DFT results

Q: What does rSCAN give for rhombohedral Nb2LiKO6 (space group R32)?
A: The calculated band gap is 2.36 eV.

Q: What does LDA (VWN) give for VBr2 (space group P-3m1) (remark: not the ground state)?
A: The calculated band gap is 0.68 eV.

Q: What does optB88-vdW give for monoclinic Mo2W2Se3Te5 (space group Pm) (uniaxial strain ∥ [010]: +1%)?
A: The calculated band gap is 0.00 eV.

Task: estimate the PBEsol result for orthorhombic ZrTiO4 (zirconium titanate) (space group Cmmm) (-1% biaxial strain parallel to (001)).
Answer: calculated band gap 2.17 eV
Experimentally, unstrained ZrTiO4 (alloy, Pbcn) has a band gap of 3.65 eV (diffuse reflectance at room temperature).

Q: What does PBE+U give for BaNiWSnO6 (space group F-43m)?
A: The calculated band gap is 2.60 eV.

Task: estimate the PBEsol result for hexagonal SnAgSc2N4 (space group P-6m2).
Answer: calculated band gap 0.00 eV

Task: estimate the PBE+D3(BJ) result for TlGaS2 (space group P-6m2).
Answer: calculated band gap 0.33 eV
In experiments on TlGaS2 (C2/c), the band gap is 2.45 eV (direct).

Task: estimate the PBE+rVV10L result for C15 ScAl2 (space group Fd-3m).
Answer: calculated band gap 0.00 eV
Measurements on it find a band gap of 0 eV (C15 (Cu2Mg type), a metal, no gap).